[r2SCAN] ZrTaIr2Si2 (zirconium tantalum iridium silicide) in Pmn2_1, (100) surface, slab thickness = 5.8 Å: E_vac − EF = 4.6 eV
[PBEsol] Ta2NbP3 (tantalum niobium phosphide) in Amm2, (010) surface, slab thickness = 9.9 Å (remark: doubtful: the cells may differ in a second way, such as a distortion that only some of them made, so their differences needn't come from the stated change): E_vac − EF = 4.3 eV
[r2SCAN] HfZrC2 (hafnium zirconium carbide) in P4/mmm, (110) surface, slab thickness = 9.3 Å: E_vac − EF = 4.0 eV
[PBE] SnGe (tin germanide) in Fmmm, (100) surface, slab thickness = 5.5 Å: E_vac − EF = 4.0 eV
[LDA] CeTe3 (cerium telluride) in Cmcm, sheet, 1L (remark: doubtful): E_vac − EF = 5.0 eV
[PBE] Ge2Si4W3 in C2/m, (010) surface, slab thickness = 6.8 Å: E_vac − EF = 4.2 eV
[HSE06] C in Fmmm, sheet, 1L (remark: doubtful): E_vac − EF = 4.3 eV [experiment: C (graphene, P63/mmc): work function 4.34 eV (monolayer, film)]
[PBE] LiAg2Ga in Fm-3m, (110) surface, 6.6 Å film: E_vac − EF = 3.9 eV
[PBE] NiCuAl intermetallic in P3m1, (11-20) surface, slab thickness = 6.6 Å: E_vac − EF = 4.5 eV
[PBEsol] BaPtSi3 in I4mm, (100) surface, 8.8 Å film: E_vac − EF = 3.7 eV
[optB88-vdW] CuSe2 (copper selenide) in Pnnm, (100) surface, slab thickness = 9.9 Å: E_vac − EF = 5.1 eV
[r2SCAN] RuP (ruthenium phosphide), (100) film, thickness ≈ 8 Å, As substituted for the outermost P: E_vac − EF = 4.7 eV
[r2SCAN+D3(BJ)] alpha-AgF2, sheet, 4 ML: E_vac − EF = 7.0 eV
[LDA] B2 MgAu in Pm-3m, (110) surface, 11.5 Å film: E_vac − EF = 4.4 eV
[PBE] PbBi intermetallic, (010) film, ca. 13 Å thick, in the ordered crystal's own setting: E_vac − EF = 3.9 eV
[rVV10] B2 RhSc, (110) surface, slab thickness = 13.5 Å: E_vac − EF = 4.2 eV